Calculated properties

Calculations on LiNbO3-type zinc metatitanate [R3c] with rigid-ion Morse (force field) yield an average volume per atom of 10.1 Å³/atom.

With PET-OMat-S (machine-learned potential), we obtain for Ge2 Hf1 N4 [Pm] an average volume per atom of 14.1 Å³/atom.

Calculations on Al4 Cu15 [P4/mmm] with DFT-r2SCAN yield an average volume per atom of 12.3 Å³/atom.

With PET-OMat-S (machine-learned potential), we obtain for MgZnO2 [P3m1] (at 7.5 GPa) an average volume per atom of 11.7 Å³/atom.

With MACE-MPA-0 (machine-learned potential), we obtain for W2MoSi6 [C222] (+0.8% biaxial strain in the (100) plane) an average volume per atom of 13.6 Å³/atom.

Calculations on rutile SnO2 [P42/mnm] (+1.5% biaxial strain in the (110) plane) with rigid-ion Morse (force field) yield an average volume per atom of 12.2 Å³/atom. Measurements on unstrained SnO2 (P42/mnm) find a volume of 11.91 Å³/atom (diffraction).

Calculations on Dy2 Mn1 S5 Sr1 [I4/mcm] with DFT-PBE yield an average volume per atom of 21.8 Å³/atom.

Calculations on BaAg2Se2 [I4/mmm] with SevenNet-0 (machine-learned potential) yield an average volume per atom of 25.4 Å³/atom.

With rev-vdW-DF2, we obtain for hexagonal GeSb4Te7 [P-3m1] (+1% biaxial strain in the (0001) plane) an average volume per atom of 31.9 Å³/atom.

Calculations on Rb2Mg2SbBi [P4mm] with DFT-PBE yield an average volume per atom of 35.9 Å³/atom.

Calculations on gamma-TiAl [P4/mmm] (at 6 GPa) with DFT-PBEsol yield an average volume per atom of 15.1 Å³/atom.

With PET-OMat-S (machine-learned potential), we obtain for antifluorite dilithium telluride [Fm3̄m] (1.5 GPa) an average volume per atom of 21.8 Å³/atom. In the lab, Li2Te (Fm-3m) at ambient pressure shows a volume of 22.93 Å³/atom (diffraction).

With rev-vdW-DF2, we obtain for AuInO2 [P4mm] an average volume per atom of 14.1 Å³/atom.

With SevenNet-0 (machine-learned potential), we obtain for Hf1 Mg1 O6 Sr1 Ti1 [F4̄3m] (8 GPa) an average volume per atom of 12.3 Å³/atom.

Calculations on Ge2 Si3 Sn1 [P3m1] ((0001)-plane biaxial strain: +1.2%) with DFT-PBEsol yield an average volume per atom of 23.7 Å³/atom.

Calculations on cobalt ferrite (CoFe₂O₄) [Fd3̄m] (20 GPa) with PET-OMat-S (machine-learned potential) yield an average volume per atom of 9.4 Å³/atom.

With PW91, we obtain for Al2 As1 Ga1 Sb2 [Imm2] ((001)-plane biaxial strain: +0.5%) an average volume per atom of 28.0 Å³/atom.

With GFN1-xTB (tight binding), we obtain for Nb1 S3 Se1 W1 [P3m1] (uniaxial strain ε = +2% along [112̄0]) an average volume per atom of 17.3 Å³/atom.

Calculations on L12 PtNi₃ [Pm3̄m] with TPSS yield an average volume per atom of 11.9 Å³/atom.

Calculations on In3GaNAs3 [R3m] with GFN1-xTB (tight binding) yield an average volume per atom of 23.8 Å³/atom.

Calculations on NaCl-type lanthanum monosulphide with DFT-PBE yield an average volume per atom of 25.4 Å³/atom. Measurements on LaS (Fm-3m) find a volume of 25.08 Å³/atom (diffraction).

Calculations on C4 Ta3 Ti1 [Pmmm] with DFT-PBE yield an average volume per atom of 11.0 Å³/atom.

With MACE-MPA-0 (machine-learned potential), we obtain for Nb1 O6 Sr2 Ti1 [I4/m] (uniaxial strain ε = +1% along [100]) an average volume per atom of 13.0 Å³/atom.

Calculations on Ba2 Hf1 O6 Zr1 [P4/mmm] (6 GPa) with MACE-MPA-0 (machine-learned potential) yield an average volume per atom of 14.6 Å³/atom.